DFT results

Task: estimate the G₀W₀@r²SCAN, with the vacuum from r²SCAN result for a (100)-oriented IrB3S3 surface (Cmc2_1, no. 36).
Answer: ionization energy (G0W0) 6.57 eV and G0W0 electron affinity 3.24 eV

Task: estimate the VASP (LAK) result for AlAs on GaAs (ε = −1%) with cation-first stacking (remark: positive if it keeps its carrier in the second material).
Answer: VBO 0.589 eV and ΔE_c -0.0437 eV

Task: estimate the r2SCAN meta-GGA result for BeGa2O4 (P2_1/m, no. 11).
Answer: net spin moment 0.0 μ_B/atom

As measured, In2O3 (Ia-3) has a formation enthalpy of -930.9 kJ/mol (298 K).
Task: estimate the r2SCAN meta-GGA result for bixbyite indium sesquioxide (Ia-3, no. 206).
Answer: formation energy from the elements -1.9 eV atom⁻¹

Task: estimate the r²SCAN+rVV10 result for TlGeF7 (P2/m, no. 10).
Answer: mean atomic volume 13 Å^3/atom

Q: What does an optimally tuned hybrid with spin-orbit coupling give for MgZn2(CO3)3 (C2/c)?
A: The calculated energy gap is 8.1 eV.

Q: What does r²SCAN, against HSE06's band edges give for N on O's site in Rb4PbU3O12 (Im-3m)?
A: The donor depth below E_c is 2.13 eV, the dopant acceptor ionisation energy from the valence-band edge is 1.36 eV and the deepest defect transition level, from the nearer of the VBM and CBM is 1.36 eV.

Task: estimate the r2SCAN meta-GGA result for Rh6AsP2 (I4/mmm, no. 139).
Answer: formation energy from the elements -0.7 eV atom⁻¹

Task: estimate the r2SCAN meta-GGA result for Ni6InSb (I4/mmm, no. 139).
Answer: net spin moment 0.1 μ_B/atom

Q: What does DD-r²SCANH give for SiBS3 (P-3, no. 147)?
A: The calculated energy gap is 3.6 eV.

Q: What does r2SCAN meta-GGA give for a (001)-oriented Ti4N5 surface (I4/m, no. 87) (remark: on (001), nearest to N and Ti)?
A: The energy barrier for dissociating gaseous H2 on the surface (r²SCAN) is 0.50 eV, the DFT-r2SCAN reaction barrier for H2 dissociation from the adsorbed molecular precursor is 0.59 eV, the transition-state (TS) energy for H2 splitting at the r2SCAN level is 0.50 eV and the E_ads(dissociated H2, adjacent fragments, r2SCAN) is 0.15 eV.

Q: What does r2SCAN meta-GGA give for BaNi3ZnGa (P-6m2, no. 187)?
A: The mean atomic volume is 16 Å^3/atom.

Task: estimate the HSE06 hybrid DFT result for orthorhombic perovskite scandium orthoaluminate.
Answer: calculated minimum direct band gap 6.74 eV

Task: estimate the DFT code (r²SCAN, Freysoldt) result for threefold-coordinated F adjacent to Al in polar HfO2 at Δμ(O) = −3.3 eV.
Answer: photoionization energy of the first trapped electron 0.904 eV and binding energy 0.540 eV

Experiment gives AlN (P63mc) a band gap of 6.2 eV (wurtzite, 298 K).
Q: What does r2SCAN meta-GGA give for aluminium nitride (AlN)?
A: The calculated energy gap is 4.9 eV.

Task: estimate the DFT code (r²SCAN) result for AlSb doped to 10^18.5 cm⁻³ with magnesium and grown at 525 °C in 10^−2.5 bar of hydrogen with the anion chemical potential a fraction 0.5 of the way from the anion-poor to the anion-rich limit (remark: an upper limit).
Answer: decimal logarithm of the compensation charge density in cm⁻³ 12

Q: What does r2SCAN meta-GGA give for C: diamond with 1 B and 1 S added, and 4 C removed, structure e8a68d?
A: The energy change from the start is -0.35 eV.

Q: What does a hybrid's calculation of manganese's light (HSE06 ΔSCF on r²SCAN+U's structure, scaled to measurement) give for Cs2Mg2Mo3O12 (P213)?
A: The photon energy of Mn(II) emission is 1.59 eV.

Q: What does RPBE give for the (101) surface of ZrMoRu2As2 (P21/m)?
A: The ΔE_ads of undissociated N2 at the RPBE level is -0.67 eV.

Task: estimate the r2SCAN meta-GGA result for CaSm2CF4 (R-3m).
Answer: area-weighted mean surface energy from the Wulff construction 0.59 J m⁻², dominant facet family's share of the equilibrium crystal shape (ECS) area 57 %, equilibrium crystal shape (ECS) flatness 1.83, elongation of the Wulff shape 1, Wadell sphericity of the Wulff polyhedron 0.80 and formation energy at a particle size of 5 nm -3.148 eV atom⁻¹

Task: estimate the DFT code (PBEsol) result for SiC: 4H-SiC with 1 C, 2 N and 1 P added, and 3 Si removed, structure e48ff2.
Answer: energy change from the start -11.81 eV

Task: estimate the r²SCAN+rVV10 result for lithium yttrium bromide (Li3YBr6) (C2/m, no. 12).
Answer: calculated density 3.82 g cm⁻³ and E_coh 3.69 eV atom⁻¹

Task: estimate the r2SCAN meta-GGA result for a (111)-oriented YScGe2 surface (Pmmn, no. 59).
Answer: surface energy 1.0 J m⁻²

Q: What does r²SCAN+rVV10 give for a (110)-oriented Cs2YbI2Br2 surface (I4/mmm, no. 139) (remark: may be polar)?
A: The surface energy is 0.4 J m⁻².